First-principles data

Ba₂AgCuP₂ (P6̄m2) by PET-OMat-S (machine-learned potential) → elastic constant C44 30.09 GPa, Poisson's ratio (Hill average) 0.253, longitudinal speed of sound in a polycrystal 4.143 km/s, transverse speed of sound in a polycrystal 2.382 km/s, elastic Debye temperature 268.2 K
RuWO₄ (I4₁md) by r²SCAN → lattice constant a 6.763 Å, lattice constant c 5.731 Å, density 8.843 g/cm³, mean distance to the nearest neighbour 1.927 Å
NaSbSSe (R3m), on the lattice of NaIrSSe by LMBJ → computed band gap 1.17 eV
Sc₃AlN₄ (Pm3̄m), +1.5% biaxial strain in the (001) plane by HSE06 → volume 11.0 Å³/atom
CuSiO₃ (Pmma) by rVV10 (remark: not the ground state) → lattice constant a 8.700 Å, lattice constant b 2.875 Å, lattice constant c 4.713 Å, density 3.934 g/cm³, mean distance to the nearest neighbour 1.705 Å, mean distance from O to its nearest neighbour 1.650 Å [observed: a = 8.774, b = 2.833, c = 4.636 Å (orthorhombic, CuGeO3 type, powder, standard setting, X-ray diffraction, on the paper's own axes)]
BaAl2ZrO6 (P-3m1) by MACE-MPA-0 (machine-learned potential) → elastic constant C11 62.14 GPa, elastic constant C12 193.5 GPa, elastic constant C13 122.6 GPa, elastic constant C33 307.9 GPa, elastic constant C44 76.84 GPa
L12 VRh₃, +0.75% uniaxial strain along [111] by r²SCAN → volume 13.5 Å³/atom [observed: unstrained VRh3 (Pm-3m): volume = 13.66 Å³/atom (diffraction)]
ZnIn₂SnO₆ (R3), -1.2% uniaxial strain along [0001] by PBEsol+D3 → energy relative to the unstrained cell 0.826 meV/atom, uniaxial stress, positive in tension -1.860 GPa
CuFePtNi₃ (P4mm) by MACE-MPA-0 (machine-learned potential) → highest zone-centre vibration of the computed cell 251.6 cm⁻¹
TiCu₂Pt₂ (I4/mmm) by PBEsol (remark: without LO-TO splitting) → highest zone-center phonon 280 cm-1
TiRuGa (Imma) by PBEsol (remark: without LO-TO splitting) → highest zone-center phonon 395 cm-1
K₃HF₂ (Immm) by RS-DDH → computed band gap 7.68 eV
LaAuSe2 (C2/m), -3% biaxial strain in the (001) plane, other dimensions held by r²SCAN → computed band gap 1.27 eV
BaSrSn₂N₄ (I4̄) by DSH+SOC → computed smallest direct gap 2.692 eV
BaSrCa₃Te₅ (Cm) by HSE06 → computed smallest direct gap 2.746 eV
Sn6SiO8 (F-43m) by r²SCAN → electron effective mass 0.47 m_e